{"compound": "ScGa₃O₆", "space_group": "Cm, monoclinic", "method": "r²SCAN", "cell parameter a [angstrom]": 11.17, "length of lattice vector b [angstrom]": 3.056, "length of lattice vector c [angstrom]": 6.478, "density ρ [g/cm³]": 5.465, "mean nearest-neighbor separation [angstrom]": 1.922, "interaxial angle β in the conventional cell [degrees]": 105.8}
{"compound": "Li₂IrReO₆", "space_group": "R3, rhombohedral", "system": "biaxial ε∥ = +1%, (0001) plane", "method": "PBEsol", "cell parameter a [angstrom]": 5.113, "length of lattice vector c [angstrom]": 13.17, "density ρ [g/cm³]": 8.160, "mean nearest-neighbor separation [angstrom]": 1.925, "shortest Li–neighbor distance in the first coordination shell [angstrom]": 1.947, "longest Li bond length in the first coordination shell [angstrom]": 1.956}
{"compound": "IrPdSi2", "space_group": "Pmn21", "system": "-1.5% biaxial strain in the (001) plane", "method": "r²SCAN", "cell parameter a [angstrom]": 3.457, "length of lattice vector b [angstrom]": 5.366, "length of lattice vector c [angstrom]": 6.149, "density ρ [g/cm³]": 10.33, "mean nearest-neighbor separation [angstrom]": 2.392, "shortest Ir–neighbor distance in the first coordination shell [angstrom]": 2.406}
{"compound": "Ti₆O", "space_group": "P-31m, trigonal", "method": "PBEsol", "cell parameter a [angstrom]": 5.050, "length of lattice vector c [angstrom]": 4.691, "density ρ [g/cm³]": 4.859, "mean nearest-neighbor separation [angstrom]": 2.071, "experiment": "a = 5.13, c = 4.74 Å (diffraction)"}
{"compound": "MnFeNi₆", "space_group": "P4/mmm, tetragonal", "method": "PBE", "cell parameter a [angstrom]": 3.559, "length of lattice vector c [angstrom]": 7.108, "density ρ [g/cm³]": 8.538, "mean nearest-neighbor separation [angstrom]": 2.499}
{"compound": "ordered Si₀.₅Sn₀.₅", "space_group": "Amm2, orthorhombic", "method": "r²SCAN", "cell parameter a [angstrom]": 5.438, "length of lattice vector b [angstrom]": 10.32, "length of lattice vector c [angstrom]": 6.266, "density ρ [g/cm³]": 5.544, "mean nearest-neighbor separation [angstrom]": 2.624, "minimum pair distance r_min around Sn sites [angstrom]": 2.675}
{"compound": "Sb2TeSe", "space_group": "P3m1", "system": "+2% biaxial strain in the (0001) plane", "method": "PBE+D3(BJ)", "cell parameter a [angstrom]": 4.276, "length of lattice vector c [angstrom]": 22.21, "density ρ [g/cm³]": 6.375, "mean nearest-neighbor separation [angstrom]": 2.954, "shortest Sb–neighbor distance in the first coordination shell [angstrom]": 2.858, "longest Sb bond length in the first coordination shell [angstrom]": 3.300}
{"compound": "Ca₈MnGe₂O₁₄", "space_group": "Imm2, orthorhombic", "method": "PBE+U", "cell parameter a [angstrom]": 7.618, "length of lattice vector b [angstrom]": 17.77, "length of lattice vector c [angstrom]": 5.380}
{"compound": "ordered Mg₀.₂₅Cd₀.₅Zn₀.₂₅Se", "space_group": "Pm, monoclinic", "method": "PBE", "cell parameter a [angstrom]": 6.980, "length of lattice vector b [angstrom]": 4.260, "length of lattice vector c [angstrom]": 7.398, "density ρ [g/cm³]": 4.758, "mean nearest-neighbor separation [angstrom]": 2.567, "interaxial angle β in the conventional cell [degrees]": 90.03}
{"compound": "ordered Zr₀.₅Hf₀.₅WSi₂", "space_group": "Pmm2, orthorhombic", "system": "under 4 GPa pressure", "method": "r²SCAN", "cell parameter a [angstrom]": 3.222, "length of lattice vector b [angstrom]": 7.853, "length of lattice vector c [angstrom]": 5.032, "density ρ [g/cm³]": 9.778, "mean nearest-neighbor separation [angstrom]": 2.575, "average of the 12 shortest interatomic distances from the Hf site [angstrom]": 2.869}
{"compound": "CsAgF₃ perovskite", "space_group": "I4/mcm, tetragonal", "system": "biaxial ε∥ = +3%, (001) plane", "method": "PBE", "cell parameter a [angstrom]": 6.780, "length of lattice vector c [angstrom]": 8.617, "density ρ [g/cm³]": 4.993, "mean nearest-neighbor separation [angstrom]": 2.324, "shortest Cs–neighbor distance in the first coordination shell [angstrom]": 3.239, "longest Cs bond length in the first coordination shell [angstrom]": 3.390, "experiment": "unstrained CsAgF3 (I4/mcm): a = 6.489, c = 8.52 Å (powder, X-ray diffraction)"}
{"compound": "ordered In₀.₇₅Ga₀.₂₅P", "space_group": "R3m, rhombohedral", "system": "+1% axial strain in the [0001] direction", "method": "PBE", "cell parameter a [angstrom]": 4.127, "length of lattice vector c [angstrom]": 40.99, "density ρ [g/cm³]": 4.434, "mean nearest-neighbor separation [angstrom]": 2.508, "shortest Ga–neighbor distance in the first coordination shell [angstrom]": 2.395, "longest Ga bond length in the first coordination shell [angstrom]": 2.493}